CsScMo2O8 (P-3m1), -1% uniaxial strain along [1-100] by HSEsol -> theoretical smallest direct gap 5.079 eV
NiSi₃P₄ (I-42m, #121), biaxial ε∥ = -0.75%, (110) plane by AM05 -> theoretical smallest direct gap 0.421 eV
WMo3S8 (Cm), +0.5% uniaxial strain along [001] by HSE03 -> theoretical smallest direct gap 1.921 eV
GeSi₅ (I-4m2, #119) by DFT (PBEsol) -> theoretical smallest direct gap 0.486 eV
cubic WO₃, biaxial ε∥ = +3%, (001) plane by DFT (PBE) -> theoretical smallest direct gap 1.403 eV [experiment: unstrained WO3 (P21/c): smallest direct gap 3.5 eV (direct optical gap, photoelectrochemical)]
BaSrHf2O6 (P4/mmm), +2% uniaxial strain along [010] by GW (G0W0 from PBE) -> theoretical smallest direct gap 5.289 eV
Cd₆SeSTe₄ (P3, #143) by PBE0@PBE -> theoretical smallest direct gap 1.820 eV
SbNbO₄ (P2₁/c, #14) by DFT-LDA -> theoretical smallest direct gap 2.156 eV [experiment: SbNbO4 (Pna21): band gap 3.1 eV (powder, diffuse reflectance)]